Compound & Space group & Theory & Result & expt. \\
\hline
tetragonal Cu2WS4 & P-42m & HSE06 & calculated energy band gap 2.17 eV & Cu2WS4 (I-42m): optical gap = 2.1 eV (roughly, at an unstated temperature, by diffuse reflectance, on a powder) \\
tetragonal LiSi2B & P4_2/nmc & r2SCAN & E_hull 5 meV/atom; atomisation energy per atom 4.43 eV per atom; ρ_calc 2.39 g/cc & - \\
orthorhombic Ta4Au & Fmmm & r2SCAN & calculated energy band gap 0.00 eV & - \\
cubic Ba7La & Fm-3m & r2SCAN & average Bader charge of Ba 0.23 e; average Bader charge of La -1.50 e & - \\
orthorhombic La2CuGa & Pmmn & r2SCAN & modulus of rigidity (G) 16.8 GPa; Young modulus 44.7 GPa; Poisson's ratio ν 0.33; ρ_calc 6.87 g/cc; inverse volume compressibility 42.6 GPa; universal elastic anisotropy (AU) 4.2 & - \\
hexagonal Ni7Ga2Ge2 & P-6m2 & r2SCAN & mean Ni Bader volume 11.5 Å3; mean Ga Bader volume 12.7 Å3; mean Ge Bader volume 13.5 Å3 & - \\
CsCl-type ThBi & - & r2SCAN+rVV10 & local magnetic moment on Th 0.38 Bohr magnetons & - \\
La5Sn2Ge & Pbam & r2SCAN & first-neighbor distance r(La–Ge) 3.00 Å; first-neighbor distance r(La–Sn) 3.35 Å & - \\